Within r2SCAN, a (110) slab of full-Heusler Co2GeMn is found to have a work function of 4.6 eV. A (221) slab of cubic titanium trialuminide was studied in PBEsol, where its surface energy equals 1.4 J/m². Within r2SCAN, a (111) slab of Cu2HgO4Si (Pmn2_1) (remark: perhaps lowered by a distortion) is found to have a surface energy of 0.5 J/m². LiMgScTe3 (P6_322) was studied in HSE06, where its theoretical band gap equals 1.5 eV. Within r2SCAN, Mo5N15Ti11 (P3m1) is found to have a volume of 10 Å³ per atom. Within r2SCAN, a (10-13) slab of Ba2HfO6Ta (P-3m1) is found to have a surface energy of 1.3 J/m². Within r2SCAN, a (01-18) slab of Ca3OSn (R-3m) is found to have a surface energy of 1.1 J/m². As4Ca5Cu2Ga2S2 (R-3m) was studied in r²SCAN+rVV10, where its energy of formation equals -1.3 eV per atom. Within r2SCAN, CeCo2P2 (I4/mmm) is found to have a bulk modulus of 138 GPa. Within r²SCAN+rVV10, Bi2ClCuHf4S11 (P2_1/m) is found to have an energy of formation of -1.3 eV per atom. Within r2SCAN, Ba8MgNb4O24Sc3 (Pm-3m) is found to have a bulk modulus of 152 GPa. Within r2SCAN, AlBiO3 (R-3) is found to have a density of 6.27 g/cm³, an energy above competing phases of 51 meV/atom and a cohesive energy of 5.15 eV/atom. In the lab, AlBiO3 (perovskite, R3c) shows a density of 8.201 g/cm³ (from unit-cell volume). Within learned potential, on a structure that it relaxed and DFT didn't, the (0001) surface of NaSc2Ti6Mo2N11 (R-3m) (slab: large) is found to have an adsorption energy of O by a learned potential, on a structure that it relaxed and DFT didn't of 1.21 eV. HgGa4As4Se (R3m) was studied in r²SCAN+rVV10, where its energy of formation equals -0.4 eV per atom. silica (SiO2) (P2/m) was studied in r²SCAN+rVV10, where its volume equals 15 Å³ per atom. Experimentally, SiO2 (P3221) has a volume of 12.56 Å³/atom (diffraction). Within r2SCAN, C4Hf3Hg4Zr2 (R-3m) is found to have a density of 11.99 g/cm³, an energy above competing phases of 23 meV/atom, a cohesive energy of 5.56 eV/atom and a states at Fermi level of 0.43 per eV per atom.